GaPO4 [I-4], on the lattice of AlPO4 by DFT (PBE) -> bulk modulus B 24 GPa
PtTe2, atomically thin sheet by DFT (PBEsol) -> calculated minimum direct band gap 1.025 eV
EuSi3 [No. 123] by optB88-vdW+U -> calculated band-gap energy 0.00 eV
monoclinic ZrO2, -3% biaxial strain in the (001) plane by DFT (PBE) -> cell volume per atom 11.7 A^3/atom [observed: unstrained ZrO2 (P21/c): volume = 11.74 Å³/atom (diffraction)]
NbWS4 [No. 187], +0.8% biaxial strain in the (0001) plane by GFN1-xTB (tight binding) -> cell volume per atom 17.0 A^3/atom
YVO2Se2 [No. 115], at 6 GPa by DFT (PBE) -> electronic DOS in a window of about ±0.2 eV centered on the Fermi energy 0.555 states/eV per atom
PbCd3S4 [R3m] by optB88-vdW -> E_form -0.71 eV atom⁻¹
rutile VO2 [P42/mnm], +2% uniaxial strain along [001] by PW91 -> net magnetic moment μ 0.33 μB per atom
La2IrIn8 [No. 123] by DFT (PBEsol) -> cell volume per atom 24.3 A^3/atom [observed: volume = 24.79 Å³/atom (293 K, diffraction)]
LaC2 [No. 139], on the lattice of YC2 by DFT (r2SCAN) -> lowest optical phonon frequency at Γ (imaginary shown as negative) 370.6 cm-1
Si5Ge7 [No. 8] by HSE06@PBE -> calculated band-gap energy 0.77 eV
face-centered cubic Au by DFT (PBEsol) -> elastic stiffness constant C44 38.04 GPa, polycrystalline Poisson's ratio ν (Hill average) 0.430, polycrystalline longitudinal elastic wave velocity v_l 3.320 km s⁻¹, transverse sound velocity v_t of the polycrystalline aggregate 1.161 km s⁻¹, elastic Debye temperature θ_D 152.0 K [observed: C44 = 42 GPa (cubic, single crystal, 296.5 K), Poisson's ratio = 0.42 (fcc), longitudinal speed of sound = 3316 m/s, or 3.316 km/s, transverse speed of sound = 1.19 km/s (polycrystal), Debye temperature = 165 K (fcc)]